Simulation summary

According to DFT-HSE06, MgCdGe₂P₄ [Pc] has a calculated least direct gap of 2.24 eV, a density of 3.78 g/cm³ and an energy above competing phases of 2 meV/atom.

According to DFT-r2SCAN, LaGaWO₆ (lanthanum gallium tungsten oxide) [Pna2₁] has a calculated least direct gap of 3.61 eV.

According to r²SCAN+U, Rb₁₃Fe₁₇O₃₂ (rubidium iron oxide) [I4̄] has a calculated least direct gap of 1.75 eV.

According to DFT-r2SCAN, AlRuO₃ (aluminum ruthenium oxide) [P2₁2₁2] has a calculated least direct gap of 1.00 eV.

At the DFT-HSE06 level, ZrSe₂S [P2₁/m] shows a calculated least direct gap of 1.39 eV.

According to DFT-r2SCAN, Pd₂HfO₅ (palladium hafnium oxide) [Pnma] has a calculated least direct gap of 0.57 eV.

According to r²SCAN+rVV10, Sr6(O2)7 [C2/m] has a calculated least direct gap of 0.59 eV.

According to DFT-HSE06, Mg5As2Te2 [P-3m1] has a calculated least direct gap of 1.96 eV.

At the DFT-r2SCAN level, La₂ScN₃ (lanthanum scandium nitride) [C2/m] shows a calculated least direct gap of 1.05 eV.

At the DFT-HSE06 level, K₂SrCdSb₂ (potassium strontium cadmium antimonide) [Pmc2₁] shows a calculated least direct gap of 0.90 eV.

According to DFT-HSE06, FePTe [P2₁/c] has a calculated least direct gap of 1.86 eV.

At the DFT-HSE06 level, MnIn₂AlO₆ (manganese indium aluminum oxide) [P6̄m2] shows a calculated least direct gap of 2.59 eV.

At the DFT-HSE06 level, potassium hexachloromanganate(IV) [Fm3̄m] shows a calculated least direct gap of 2.21 eV and a density of 2.41 g/cm³. Experimentally, it has a density of 2.56 g/cm³ (K2PtCl6 type, powder, X-ray density).

According to DFT-r2SCAN, magnesium selenide [P6̄2m] has a calculated least direct gap of 0.88 eV. Measurements on MgSe (zinc blende, F-43m) find a band gap of 4.05 eV (300 K).

According to DFT-HSE06, Y3O3TeCl [P4/nmm] has a calculated least direct gap of 2.98 eV and a calculated band gap with spin-orbit coupling of 1.67 eV.

At the DFT-HSE06 level, Sr₂HfGeO₆ [I4₁22] shows a calculated least direct gap of 4.42 eV and a calculated band gap with spin-orbit coupling of 4.42 eV.

According to DFT-HSE06, 3R-copper gallium oxide has a calculated least direct gap of 3.82 eV and a calculated band gap with spin-orbit coupling of 2.45 eV. Measurements on it find a band gap of 2.55 eV (powder, optical absorption). Measurements on CuGaO2 (Pna21) find a band gap of 1.47 eV (powder, diffuse reflectance absorption edge).

According to DFT-r2SCAN, Fe₁₂ThO₂₀ (iron thorium oxide) [F23] has a calculated least direct gap of 1.96 eV.

According to HSEsol, γ-magnesium orthosilicate has a calculated least direct gap of 7.12 eV, a density of 3.63 g/cm³ and an energy above competing phases of 51 meV/atom. In the lab, it shows a density of 3.56 g/cm³ (ringwoodite). In the lab, Mg2SiO4 (forsterite, Pnma) shows a band gap of 8.7 eV (300 K, normal-incidence specular reflectance).

At the r²SCAN+U level, La2NiInO6 [P21/c] shows a calculated least direct gap of 0.50 eV.

According to r²SCAN+U, NaV(PO₄)F [Pna2₁] has a calculated least direct gap of 1.64 eV.

According to DFT-r2SCAN, PtAu₂ZrO₅ (platinum gold zirconium oxide) [P1̄] has a calculated least direct gap of 0.46 eV.

At the r²SCAN+U level, Fe₂GaCrO₆ (iron gallium chromium oxide) [Cm] shows a calculated least direct gap of 2.20 eV.

According to r²SCANh, Cu₂Mn₃Te₄ (copper manganese telluride) [I4̄2m] has a calculated least direct gap of 1.97 eV, a calculated band gap with spin-orbit coupling of 1.85 eV, a density of 5.57 g/cm³ and an energy above competing phases of 38 meV/atom.